Computed values

| Compound | Symmetry | System | Theory | Remark | Result | observed |
|---|---|---|---|---|---|---|
| tetragonal Sr2CaPd3Sb4 | P-4m2 | Pd(Sb)^{0} defect (site 2 of 3), 30-atom cell, chemical potentials of the pure elements | LDA | doubtful: it includes the strain energy of another functional's geometry | formation energy 0.90 eV | - |
| Bi2Sb4SeTe8 | Cm | sheet, 1 layer | HSE06+D3 | - | mean distance to the nearest neighbour 2.968 Å; height between the outermost atoms 7.463 Å; lattice constant a 4.256 Å; lattice constant b 22.15 Å | - |
| LaIrGeN | - | (100) film, about 10 Å thick (on the ordered crystal's own axes), with Ru for the outermost Ir | HSE06 | - | density of states within about 0.2 eV of the Fermi level 0.291 states/eV per atom | - |
| (010)-oriented orthorhombic WSnS3Te surface | Imm2 | 8.7 Å thick | vdW-DF2 | - | electron affinity 4.60 eV | - |
| monoclinic MgHgZn2Se3S | Cm | - | PBEsol+D3(BJ) | doubtful: it includes the strain energy of another functional's geometry | formation energy -0.65 eV/atom | - |
| WSeTe | C2/m | sheet, 4 layers | rVV10 | - | density of states within about 0.2 eV of the Fermi level 0.278 states/eV per atom | - |
| In2GaAsSb2 | I-4m2 | - | LDA | - | computed gap between filled and empty levels 0.000 eV | - |
| Sr2ZnO3 | C2/c | (001) surface, 5.9 Å film | HSE06 | - | surface energy 1.03 J/m2 | - |
| triclinic FeCo7Ni2 | P-1 | Ru(Co) defect (next to 9 Co, 1 Fe and 2 Ni), 1 in every 21 substituted | r²SCAN | - | substitution energy 0.54 eV | - |
| trigonal Ti5TaAl2C4 | P-3m1 | Vac(Ti)^{0} defect (site 3 of 3), 48-atom cell, chemical potentials of the pure elements | HSE06 | doubtful: it includes the strain energy of another functional's geometry | formation energy 8.05 eV | - |
| (010)-oriented monoclinic AgAu3Sn surface | C2/c | 14.8 Å thick | r²SCAN | doubtful: it includes the strain energy of another functional's geometry | surface energy 0.90 J/m2 | - |
| monoclinic InSiTe3 | C2/m | - | MACE-MPA-0+D3(BJ) (machine-learned potential) | - | volume 30.8 Å³/atom | - |
| Ag6Cu | R-3 | (11-20) surface, 7.5 Å film | MACE-MPA-0 (machine-learned potential) | - | surface energy 0.88 J/m2 | - |
| (010)-oriented monoclinic CuSnSbSe3 surface | P2_1/m | 10.0 Å thick | r²SCAN | - | electron affinity 4.32 eV | - |
| rhombohedral NaIrS2 | R-3m | Vac(Na)^{0} defect, 28-atom cell, chemical potentials of the pure elements | r²SCAN | - | formation energy 2.12 eV | - |
| (001)-oriented scheelite LiYF4 surface | - | 10.7 Å thick | MGGAC | - | electron affinity 1.19 eV | - |
| tetragonal CuZn2AlTe4 | I-42m | Pb(Al) defect, 1 in every 5 substituted | r²SCAN+rVV10 | - | net spin moment of the cell 1 μB; largest spin moment on one atom 0.104 μB | - |
| hexagonal Ti4SnC2Se | P-6m2 | - | r²SCAN+rVV10 | - | formation energy -1.07 eV/atom | - |
| tetragonal RuPtNi3Al5 | P4mm | - | PET-OMat-S (machine-learned potential) | - | lowest optical phonon at the zone centre (negative if imaginary) 71.26 cm⁻¹ | - |
| tetragonal ordered Cd0.5Zn0.5Se | I-42d | Cd(Zn)^{0} defect, 32 atoms/cell | LDA | - | computed widest gap near the Fermi level 0.706 eV; computed gap between filled and empty levels 0.706 eV | undoped Cd0.5Zn0.5Se (alloy, F-43m): band gap = 2.1 eV (experimental value quoted from Adachi's 2009 compilation) |
| monoclinic CuSO3 | C2/m | - | r²SCAN+D3(BJ) | - | computed widest gap near the Fermi level 2.611 eV; computed gap between filled and empty levels 0.919 eV | - |
| (001)-oriented monoclinic IrNiO4 surface | P2/c | 5.0 Å thick | LDA | doubtful | work function 5.98 eV | - |
| monoclinic Pb2CN2Br2 | C2/m | - | SG4 | - | hole mass (harmonic mean over directions) 0.635 m_e; highest zone-centre vibration of the computed cell 1978 cm⁻¹ | - |
| Cu3BiS4 | Pmn21 | Sb substituting for Bi, 1 in 4 | r²SCAN+D3(BJ)-ATM | doubtful: it includes the strain energy of another functional's geometry | substitution energy -0.06 eV | - |